Simulation summary

## tetragonal lead(II) titanate, +3% axial strain in the [100] direction
GW (G0W0 from PBEsol) results
calculated energy band gap: 3.81 eV

## RbCaScN2 (P-4m2)
B3LYP results
calculated energy band gap: 2.47 eV

## ordered Mg0.75Cd0.25Ge0.5Si0.5N2 (P1)
PBE results
calculated energy band gap: 2.26 eV

## CrSe (P63/mmc)
LDA results
remark: not the ground state
calculated energy band gap: 0.00 eV

## tungsten sulfide selenide (WSeS) (P-6m2), -1.2% (0001) biaxial strain
HSE06@PBE results
calculated energy band gap: 0.99 eV
measured: WSeS (P3m1): optical gap 1.89 eV (film, 1 layer, 4 K, reflectance contrast and photoluminescence)

## ordered Hf0.5Zr0.5SnSe4, sheet
r2SCAN results
calculated energy band gap: 0.96 eV

## AlW7 (Cmmm)
PBEsol results
calculated energy band gap: 0.00 eV

## SrReO3 (P63mc)
PW91 results
calculated energy band gap: 0.00 eV